r²SCAN+U predicts that K3V3O8 (potassium vanadium oxide) (P-3m1) has a magnetic moment of 0.00 μB/atom.
r2SCAN gives the Mg-Pd-Zn-Pb compound Mg2Pd3Zn2Pb (P63/mmc) a density of 8.64 g/cm³, a cohesive energy of 3.08 eV/atom and a states at Fermi level of 0.34 per eV per atom.
r²SCAN+rVV10 gives K3Cu3AlF12 (R-3m) a magnetic moment of 0.00 μB/atom.
r²SCAN+rVV10 predicts that Ba2BrF3 (P-3m1) has a formation energy of -3.82 eV/atom.
r2SCAN gives KBa2Nb3O10 (potassium barium niobium oxide) (I-4m2) a volume of 15.8 Å³/atom.
r2SCAN gives TlAgF6 (thallium silver fluoride) (P42/m) a density of 4.90 g/cm³, an energy above competing phases of 40 meV/atom and a cohesive energy of 2.82 eV/atom.
r²SCAN+U gives FeGe3O8 (Cmmm) a volume of 9.2 Å³/atom.
r²SCAN+U with independent particles and HSE06's gap, where absorption reaches 1 per μm gives Li6Mn3Sn5O16 (Pc) (gap: HSE06, wavelength: 589, thickness: 500) (remark: 1.15 eV above the gap) a photon energy at which absorption reaches 1 per μm of 2.99 eV.
r2SCAN predicts that orthorhombic perovskite lanthanum gallate has a formation energy of -2.97 eV/atom.
r2SCAN gives B2CoHNb2 (P4/mbm) (ISPIN = 1) a bulk modulus of 272 GPa.
PBE+D3 predicts that Cl3NbS (C2/c) has a volume of 24.4 Å³/atom.
PBE predicts that MoFe4Si3 (molybdenum iron silicide) (Im-3m) has a formation energy of -0.30 eV/atom.
r²SCAN+U predicts that KCrVF6 (Pmmm) has a largest atomic moment of 2.63 μB, a magnetisation of 0.05 T, a size of the spin polarisation at Fermi level of 52 % and a lead of parallel spins over the best other order of -27 meV per magnetic atom.
In experiments on BaBiClO2 (Cmcm), the band gap is 3.71 eV (powder, UV-vis diffuse reflectance). r²SCANh gives BaBiClO2 (Cmcm) a calculated least direct gap of 4.38 eV, a density of 6.26 g/cm³ and an energy above competing phases of -60 meV/atom.
r²SCAN+U gives CoLiO8S2 (C2/m) (element: Li) an energy above rivals once emptied of Li of 78 meV per atom.
r²SCAN+rVV10 predicts that calcium hydroxide-II has a calculated least direct gap of 5.19 eV.